Computed values

V3Co (space group Pm-3n), -3% uniaxial strain along [001] | r²SCAN | ρ: 7.271 g/cm3 | average nearest-neighbor distance: 2.350 Å | minimum distance from V to its nearest neighbors: 2.238 Å | longest center-to-vertex distance in the V coordination polyhedron: 2.830 Å | average transverse strain: 0.705 %
Pt<sub>2</sub>SnS<sub>2</sub>Se<sub>4</sub> (space group Cm, monoclinic) | HSE06+D3 | ρ: 7.400 g/cm3 | average nearest-neighbor distance: 2.458 Å | cell length a: 19.01 Å | unit cell dimension b: 3.682 Å | unit-cell edge length c: 5.698 Å | cell angle beta (conventional cell): 90.28 deg
AuAg<sub>2</sub>CsS<sub>2</sub> (space group C2/c, monoclinic) | r²SCAN | ρ: 5.496 g/cm3 | average nearest-neighbor distance: 2.578 Å | cell length a: 10.26 Å | unit cell dimension b: 6.022 Å | unit-cell edge length c: 11.93 Å | cell angle beta (conventional cell): 91.14 deg
Zr<sub>3</sub>InC<sub>2</sub> MAX phase | r²SCAN | ρ: 6.856 g/cm3 | average nearest-neighbor distance: 2.439 Å | cell length a: 3.364 Å | unit-cell edge length c: 20.39 Å | avg. NN distance at the In site (12 neighbors): 3.274 Å [experiment: a = 3.352, c = 20.252 Å]